Calculated properties

formula & space group & system & theory & remark & magnetic moment [μ_B/atom] & lab value \\
\hline
CmO2 & Fm-3m & - & rMS-RPBEl & - & 2.00 & - \\
TiCo2Ni & I-4m2 & - & DFT-r2SCAN & doubtful & 0.59 & - \\
K2NiF4-type CrO4Sr2 & - & spins parallel & DFT-r2SCAN & - & 0.29 & - \\
Fe8Hf3Ti & R3m & - & mTASK & doubtful & 1.21 & - \\
vanadium(III) oxyfluoride & P41212 & - & DFT (LDA) & - & 0.67 & - \\
TaMnNi5Rh & Pmmm & -1.6% uniaxial strain along [010] & DFT (LDA) & - & 0.50 & - \\
V9O17 & P-1 & -0.75% biaxial strain in the (001) plane & DFT-PBEsol & - & 0.42 & - \\
Cl6Li2MnPb & P-1 & spins 120° spiral & DFT-r2SCAN & - & 0.00 & - \\
L12 Fe3Ga & - & - & WC & - & 1.74 & - \\
Ca2MnRh3 & R-3m & - & DFT-PBEsol & - & 0.00 & - \\
D022 Pt3V & I4/mmm & spins ferromagnetic & DFT (LDA) & - & 0.04 & Pt3V (I4/mmm): saturation moment per atom = 0.025 μB (4.2 K, high-field magnetization to 150 kOe) \\
CrMo2N2Nb & P4mm & +3% biaxial strain in the (001) plane & DFT-PBEsol & - & 0.34 & - \\
Ca2CuF8 & C2/m & - & PBEsol+U & - & 0.09 & - \\
CeIn5Re & P4/mmm & - & DFT (LDA) & - & 0.03 & - \\
hexagonal close-packed nickel & - & +3% uniaxial strain along [0001], other dimensions held & DFT (LDA) & - & 0.60 & unstrained Ni (Fm-3m): saturation moment per atom = 0.616 μB (extrapolated to 0 K) \\
Co4Cu3Ni & R-3m & - & AM05 & - & 0.88 & - \\
CrIn & Fd-3m & - & HISS & - & 0.00 & - \\
Mn3AlB4 & Pmmm & - & r2SCAN+rVV10 & - & 0.84 & - \\
CdNi3 & I4/mmm & spins alternating (100) planes & DFT-PBEsol & - & 0.00 & - \\
cuprous ferrite & P63/mmc & spins 90° spiral & WC & - & 0.00 & CuFeO2 (delafossite, rhombohedral, R-3m): saturation moment per atom = 1.25 μB (powder, in a saturating field, 8 K, pulsed-field magnetization) \\
full-Heusler Fe2MnSi & - & +2% biaxial strain in the (001) plane & DFT (LDA) & - & 0.75 & unstrained Fe2MnSi (L2_1, Fm-3m): saturation moment per atom = 0.583 μB \\
Co2Fe4MnPd & I4/mmm & - & HSEsol & - & 2.51 & - \\
FeH3Na & P63/mmc & spins parallel & DFT (LDA) & - & 0.29 & - \\
AlCo2Ta & Fm-3m & - & DFT-HSE06 & - & 0.50 & saturation moment per atom = 0.375 μB \\